## Fe2RhAu (I4/mmm), (100) surface, 3.8 Å film
r2SCAN meta-GGA results
remark: doubtful: this method may have relaxed the cell to another structure than the given one
D(E) averaged from about 0.2 eV below to about 0.2 eV above EF: 0.613 states/eV per atom
spin polarisation of the electronic states near the Fermi level: -53.29 %
maximum spin magnetic moment on a single atom: 3.404 μB

## Co₃PdNi (001) surface (Cmcm), 4.0 Å film
PBEsol+DMFT results
theoretical band gap: 0.00 eV

## ZrPt₂Si₂ (100) surface (P4/nmm), 7.8 Å film
r2SCAN meta-GGA results
mean nearest-neighbour (NN) spacing: 2.455 Å
separation of the film's two opposite outermost atomic planes: 6.186 Å
separation of the closest pair of atoms: 2.327 Å

## La₂ScPd₄Sb₃ (P4̄m2)
SCAN results
D(E) averaged from about 0.4 eV below to about 0.4 eV above EF: 0.486 states/eV per atom

## Y₃PtAu₂In₃ (P6̄2m)
DFT (PBEsol) results
mean atomic volume: 21.8 Å³/atom

## Ce₂SeF₄ (R3̄m)
DFT (PBEsol) results
maximum spin magnetic moment on a single atom: 0.909 μB

## ordered MoS₀.₆Se₁.₄ (Cm), neutral Mo vacancy (site 5 of 5), 45-atom cell
rVV10 results
remark: doubtful: the moment doesn't fit the electron count, so bands are partly filled on this k-mesh
total spin moment per cell: 0.999 μB
maximum spin magnetic moment on a single atom: 0.149 μB

## Ca₃CdZn₂N₂As₂ (Pm)
r2SCAN meta-GGA results
mean atomic volume: 18.9 Å³/atom

## Ca₃Pd₂Au (110) surface (P4/mmm), 9.9 Å film
DFT (PBEsol) results
work function φ: 2.96 eV

## AlPTe₂Se₂ (P1)
r2SCAN meta-GGA results
Voigt–Reuss–Hill shear modulus: 11.76 GPa
VRH Young's modulus: 29.09 GPa
Hill-averaged Poisson ratio: 0.236
isotropic aggregate VP: 2.830 km/s
shear sound speed (polycrystalline): 1.663 km/s
elastic Debye temperature θD: 175.3 K

## Sc₃SiTe₂ (010) surface (C2/m), 6.0 Å film
PET-OMat-S (machine-learned potential) results
surface energy: 1.31 J/m^2

## MnPd₂O₆ (P3̄1m), neutral O vacancy, 27-atom cell, from the pure elements
rVV10 results
energy of formation: 1.96 eV

## FeCo₆Ga₅ (Cmmm)
PET-OMat-S (machine-learned potential) results
lowest zone-center optical phonon frequency (negative if imaginary): 103.9 1/cm

## Hf₂ZrS₄Se₂, Nb-for-Zr substitution in a sheet, 1 in 4
DFT (PBEsol) results
remark: doubtful
work function φ: 5.28 eV

## Ti4As3 (I-43d), Si substituting for As, 1 in 12
r2SCAN meta-GGA results
substitutional energy: 0.61 eV

## lead tetroxide (Pb₃O₄) (P4₂/mbc), Mo-for-Pb substitution (3-fold site), 1 in 12
HSE06 hybrid DFT results
theoretical widest band gap in the vicinity of the Fermi level: 2.062 eV
theoretical ε(lowest unoccupied) − ε(highest occupied): 2.062 eV
measured: undoped Pb3O4 (P42/mbc): band gap 2.1 eV (powder, optical)

## HgB₂C₈N₈ (P3̄m1), two-dimensional (2D) nanosheet, 1 layer
DFT-LDA results
formation energy per atom: 0.45 eV/atom

## Zr2RuGa8 (P4/mmm), Cd substituting for Ga (site 2 of 3), 1 in 32
r2SCAN meta-GGA results
D(E) averaged from about 0.4 eV below to about 0.4 eV above EF: 0.342 states/eV per atom

## Hf₅In₃ (Cmmm), neutral Hf vacancy (site 1 of 3), 32-atom cell
r2SCAN meta-GGA results
average outward displacement of the defect's nearest neighbors: -0.017 Å
greatest distance moved by any host atom: 0.048 Å

## Nb₂WSi₆ (C222), neutral W vacancy, 36-atom cell, from the pure elements
DFT (PBEsol) results
energy of formation: 3.12 eV

## CdZn₂Se₂Te (112̄0) surface (P3m1), 6.3 Å film
r2SCAN meta-GGA results
EA: 3.66 eV

## Ge₂As₂Te₅ (P3̄m1), W-for-As substitution, 1 in 8
r²SCAN+rVV10 results
total spin moment per cell: 2.999 μB
maximum spin magnetic moment on a single atom: 1.845 μB

## LaIrGe (P213)
HSEsol+SOC results
D(E) averaged from about 0.4 eV below to about 0.4 eV above EF: 0.280 states/eV per atom

## InGa₂Al₃Sb₆ (Cm), Hg-for-Ga substitution (site 2 of 2), 1 in 6
mBEEF results
remark: doubtful: it includes the strain energy of another functional's geometry
substitutional energy: 0.73 eV